DFT results

[PET-OMAD-S (machine-learned potential)] Rh3BSn in No. 140: volume = 13.7 Å³ per atom
[MACE-MPA-0 (machine-learned potential)] rhombohedral AlBiO3 in No. 161: volume = 11.6 Å³ per atom
[SevenNet-0 (machine-learned potential)] In2PdPt2Zr3Mg in No. 38: volume = 19.6 Å³ per atom
[DFT-r2SCAN] Al8Rh2Fe in No. 71 (remark: not the ground state): volume = 14.6 Å³ per atom
[DFT-PBEsol] Sc4In4Te7Se in R3m: volume = 28.6 Å³ per atom
[DFT-PBEsol] Hf4MnRh3 in P4/mmm: volume = 16.4 Å³ per atom
[DFT-r2SCAN] CuCaO2 in No. 65: volume = 12.0 Å³ per atom
[MEAM (force field)] NiCoFe10 in No. 2: volume = 11.7 Å³ per atom
[DFT-HSE06] SnAg2STe2 in No. 36: volume = 30.4 Å³ per atom
[DFT-r2SCAN] PdNi3ZrHf2As4 in No. 8: volume = 17.9 Å³ per atom
[DFT-r2SCAN] PdRh in No. 156: volume = 14.3 Å³ per atom
[PET-MAD-S 1.6 (machine-learned potential)] Ag: volume = 17.5 Å³ per atom; vs experiment: volume = 16.87 Å³/atom (diffraction)